Calculated properties

Zr3Ir2NiZnAl2 in Amm2, No. 38 | MACE-MPA-0 (machine-learned potential) | volume: 17 Å³ per atom
SrPtAl2 in R-3m, No. 166 | r2SCAN meta-GGA | volume: 23 Å³ per atom
Ta4Ru3RhGa2Al2 in Imm2, No. 44 | r2SCAN meta-GGA | volume: 15 Å³ per atom
Ca3Mg2NbO6 in C2, No. 5 | r2SCAN meta-GGA | volume: 12 Å³ per atom
ZrTiNi4Te6 in Pm, No. 6 | rev-vdW-DF2 | volume: 23 Å³ per atom
BaN3Cl in P21/m, No. 11 | HSE06 hybrid DFT | volume: 20 Å³ per atom
RhPd5Au3 in Imm2, No. 44 | DFT (PBEsol) | volume: 15 Å³ per atom
α-Sr2CrO4 in I4/mmm | SevenNet-l3i5 (machine-learned potential) | volume: 13 Å³ per atom [experiment: Sr2CrO4 (Pna21): volume = 14.80 Å³/atom (diffraction)]
IrAg2Zn8 in Immm, No. 71 | r²SCAN+D3(BJ)-ATM | volume: 15 Å³ per atom
Ti3Ru2Cu in P4/mmm, No. 123 | r2SCAN meta-GGA | volume: 14 Å³ per atom
YAu2 in I4/mmm | DFT (PBEsol) | volume: 20 Å³ per atom
Mo2AsP2 in Cm | PET-OMat-S (machine-learned potential) | volume: 16 Å³ per atom